[DFT-HSE06] CsKPdH4 (I-4m2), substitutional Sr on the Cs site, sublattice concentration 1/4: calculated widest gap near the Fermi level = 3.435 eV, calculated gap between filled and empty levels = 0.000 eV
[DFT-r2SCAN] ordered GaAs0.625Sb0.375 (Pmm2): calculated widest gap near the Fermi level = 0.293 eV, calculated gap between filled and empty levels = 0.293 eV
[DFT-PBEsol] ordered Ga0.2Al0.8N (Cm), neutral Ga monovacancy, supercell size: 50 atoms: calculated widest gap near the Fermi level = 2.354 eV, calculated gap between filled and empty levels = 0.723 eV
[DFT-HSE06] KPuCO5 (P63/mmc): calculated widest gap near the Fermi level = 4.428 eV, calculated gap between filled and empty levels = 4.428 eV, largest spin moment on one atom = 2.434 μB
[DD-r²SCANH] Y2GeO5 (C2/c), substitutional C on the O site (site 5 of 5), sublattice concentration 1/20: calculated widest gap near the Fermi level = 4.529 eV, calculated gap between filled and empty levels = 4.529 eV, net spin moment of the cell = 2 μB, largest spin moment on one atom = 1.061 μB
[TPSS] chalcopyrite CuInS2, substitutional Li on the In site, Li doping level: 25%: calculated widest gap near the Fermi level = 0.664 eV, calculated gap between filled and empty levels = 0.000 eV [lab value: undoped CuInS2 (chalcopyrite, I-42d): band gap = 1.5 eV]
[DFT-PBEsol] Mg3Cd2Zn3O8 (P3m1), neutral Mg monovacancy (site 1 of 3), supercell size: 48 atoms: calculated widest gap near the Fermi level = 0.851 eV, calculated gap between filled and empty levels = 0.000 eV
[DFT-HSE06] Na2Ga2O2SSe (Pm), substitutional Li on the Na site (4-fold site), sublattice concentration 1/8: calculated widest gap near the Fermi level = 3.521 eV, calculated gap between filled and empty levels = 3.521 eV
[HSE06+D3(BJ)] beta-InSe (P63/mmc): calculated widest gap near the Fermi level = 1.215 eV, calculated gap between filled and empty levels = 1.215 eV [lab value: band gap = 1.34 eV (as the energy of the lowest free exciton, at 17 K, by optical absorption, on a single crystal)]
[r²SCAN0] LaAgSeTe (P21/c): calculated widest gap near the Fermi level = 2.119 eV, calculated gap between filled and empty levels = 2.119 eV
[PBE0] ZrSnS3Se (Cm): calculated widest gap near the Fermi level = 1.536 eV, calculated gap between filled and empty levels = 1.536 eV
[DFT-HSE06] ordered Sn0.1Ge0.2Si0.7 (Imm2): calculated widest gap near the Fermi level = 0.666 eV, calculated gap between filled and empty levels = 0.666 eV
[DFT-HSE06] YInO3 (P63cm), Sr substituting for Y (site 2 of 2), 1 in 6: calculated widest gap near the Fermi level = 3.211 eV, calculated gap between filled and empty levels = 0.000 eV, net spin moment of the cell = 1 μB, largest spin moment on one atom = 0.096 μB [lab value: undoped YInO3 (P63cm): band gap = 3.8 eV (powder, diffuse reflectance edge)]
[WC] Sr2AsCl (R-3m), neutral Li interstitial, 28-atom cell: calculated widest gap near the Fermi level = 1.171 eV, calculated gap between filled and empty levels = 0.000 eV
[DFT-PBEsol] CdZn3O4 (Pmn21), S substituting for O (site 1 of 3), 1 in 16: calculated widest gap near the Fermi level = 0.399 eV, calculated gap between filled and empty levels = 0.399 eV [lab value: CdZn3O4 (alloy, P63mc): band gap = 2.46 eV (film, near-band-edge luminescence)]
[DD-r²SCANH] CaCu2SiS4 (I-42m): calculated widest gap near the Fermi level = 3.158 eV, calculated gap between filled and empty levels = 3.158 eV